Simulation summary

r2SCAN + Boltzmann transport predicts that fcc Cu(111) with one substitutional Al atom per cell in its top layer (89 Å² surface cell) (remark: this method missed its lab check) has a 1 - p (0 for a specular surface) of 0.315, a resistivity size-effect coefficient per surface, Δρ × t, thick-film limit of 3.68 μΩ cm nm, a non-specular (diffuse) scattering cross section per defect of 10.3 Å² and a rise in ρd above the clean-surface value, normalised to one defect per nm² of 1.20 μΩ cm nm.
DFT (PBEsol) predicts that Mo<sub>2</sub>CoB<sub>2</sub> (Immm, no. 71) (remark: not checked against measurements) has a ballistic conductance per unit area across the (001) plane of 0.585 ×10¹⁵ S/m², a ballistic conductance per unit area across the (100) plane of 0.717 ×10¹⁵ S/m², a ballistic conductance per unit area across the (010) plane of 0.798 ×10¹⁵ S/m², a ballistic conductance per unit area across the (110) plane of 0.739 ×10¹⁵ S/m², a ballistic conductance per unit area across the (101) plane of 0.702 ×10¹⁵ S/m² and a ballistic conductance per unit area across the (011) plane of 0.750 ×10¹⁵ S/m².
transition-state theory on RPBE//r2SCAN+rVV10 predicts that the reaction O-TaCl4* + H2O → O-TaCl3(OH)* + HCl (co-reactant's ligand exchange; following O-H* + TaCl5 → O-TaCl4* + HCl; the grafted Ta is bonded to one O and one OH of the surface) on hydroxylated α-cristobalite SiO<sub>2</sub>(101) with 4.9 single silanols per nm² (1.63 nm² cell) (remark: r2SCAN+rVV10 missed its lab check on barriers; a lower path may exist; the products lie above the transition state) has a base-10 logarithm of the per-site rate (s⁻¹, per free site) of barrier crossing from the gas at 1 Torr and 300 °C of 4.4, a base-10 logarithm of the per-site rate (s⁻¹, per free site) of barrier crossing from the gas at 1 Torr and 400 °C of 4.1, a log10 k (s⁻¹) for barrier crossing from the adsorbed state, 100 °C of 4.6, a log10 k (s⁻¹) for barrier crossing from the adsorbed state, 200 °C of 6.4, a log10 k (s⁻¹) for barrier crossing from the adsorbed state, 300 °C of 7.6 and a log10 k (s⁻¹) for barrier crossing from the adsorbed state, 400 °C of 8.4.
r2SCAN meta-GGA predicts that an O atom (bonded to 1 In, 2 Ga and 1 Zn; 2.88 Å from the defect) at an O vacancy holding two H (charge +2; as one H on metal and a hydroxyl; the missing O was bonded to 3 In and 1 Zn; nearest metals In at 2.1 Å, In at 2.1 Å, In at 2.6 Å, Zn at 2.7 Å and Ga at 3.2 Å) in amorphous InGaZnO4 (cooled at 3 K/ps) (remark: such values missed their lab check; a learned potential made the glass) has a ¹⁷O quadrupolar coupling constant C_Q of -2.01 MHz and a η (EFG) of 0.31.
DFT (PBEsol) gives CsCl-type MgAg an a-axis length of 3.283 Å. Experiment gives MgAg (Pm-3m) a = 3.302 Å (diffraction).
rev-vdW-DF2//r2SCAN+rVV10 predicts that the reaction C5H10F3OSi* + H* → C5H11F3OSi at a full inhibitor layer of (dimethylamino)dimethyl(3,3,3-trifluoropropyl)silane (bound by SiMe2(C2H4CF3)(NMe2) + H* → SiC5H10F3* + C2H7N; 1.8 per nm²) on amorphous Al<sub>2</sub>O<sub>3</sub> film surface with an areal OH density of 7.2/nm² (1.11 nm² cell) (remark: r2SCAN+rVV10 missed its lab check on layers' densities and losses; one patch of a glass that a learned potential made; the slab has a lower form) has an energy barrier to reaction of 1.22 eV, a reaction energy excluding product desorption of 1.20 eV, a reaction energy after desorption of the gaseous product of 2.45 eV and a reaction energy for desorption of the gaseous product of 1.25 eV.
B2GP-PLYP-D3(BJ)//ωB97X-D3(BJ) gives gaseous Bi(vinyl) (name: vinylbismuth) (remark: not checked against measurements) a vertical ionization potential of 7.39 eV, an adiabatic ionization energy (AIE) of 7.38 eV, a vertical electron affinity of 1.07 eV, an adiabatic electron affinity (EA_a) of 1.14 eV and a VDE of the anion of 1.13 eV.
harmonic transition-state theory on rev-vdW-DF2 gives splitting of CHCN* into co-products CH* and CN* on the (110) face of tungsten (remark: this method missed its lab check on barriers) a log10 k<sub>fwd</sub> (s⁻¹) at 200 °C of 9.8, a log10 k<sub>fwd</sub> (s⁻¹) at 300 °C of 10.4, a log10 k<sub>fwd</sub> (s⁻¹) at 400 °C of 10.8 and a log10(k<sub>rev</sub>/s⁻¹) at 300 °C, per site at unit coverages of -1.1.
optB88-vdW//rev-vdW-DF2 predicts that BC adsorbed on the Al/Rh termination of RhAl(110) (remark: the same calculation in rev-vdW-DF2 missed its lab check) has a formation energy taking BH<sub>3</sub>(g), CH<sub>4</sub>(g) and H<sub>2</sub>(g) as reference states of 1.64 eV.
PBEsol ΔSCF on r2SCAN+rVV10 geometries gives a Br atom (bonded to Hf of the surface; accepting an H bond from O) of reacted HfBr4 (split into Br3Hf (on Hf and O) and Br (on Hf)) on hydroxylated monoclinic HfO2(-111), with 2.3 terminal OH and 2.3 bridging OH per nm² (coverage 0.76 per nm²) (remark: not checked against measurements; other products may be lower) a Br 3d5/2 binding energy shift relative to Br bonded to Hf in gas-phase HfBr<sub>4</sub> of -3.04 eV.
ωB97M-V without VV10//ωB97X-D3(BJ) gives gaseous SnCl2(NH2)2 (name: diamidodichlorotin) (remark: not checked against measurements) an electronic contribution to the mean static polarizability of 12.5 Å3.
r2SCAN+rVV10 gives the reaction PH3(g) → PH2* + H* (dissociative adsorption) at two bonded surface atoms (bare Ge and bare Ge) on Ge(110) surface with all other surface sites capped by H (1.36 nm² cell) a ΔZPE‡ (transition state minus adsorbed state) of -0.10 eV, a ZPE(TS) − ZPE(separated reactants) of -0.03 eV, a zero-point energy correction to the adsorption energy before reaction of 0.08 eV and a zero-point energy correction to the reaction energy from the separated reactants to the product of 0.04 eV.